Computed values

According to HSE06+D3(BJ), LaSiGeNbO8 (space group I-4m2) has a computed band-gap energy of 4.09 eV.
According to PBEsol, vacancy-ordered double perovskite Cs2TeI6 (+1% uniaxial strain along [111]) has a lowest optical phonon frequency at Γ (imaginary shown as negative) of 11.05 cm^-1, a one-third of the trace of the high-frequency dielectric tensor of 5.874 and a direction-averaged n(0) of 2.424.
According to PBEsol, HfSiO4 (space group F-43m) (remark: without LO-TO splitting) has a highest Γ-point phonon frequency of 1071 cm^-1. Experiment gives HfSiO4 (I41/amd) a highest zone-centre phonon of 1022 cm⁻¹ (powder, Raman spectroscopy).
At the PBE level, HfTa2NbO8 (space group Imm2) (-1% uniaxial strain along [010]) shows a V/N of 12.1 Å³ per atom.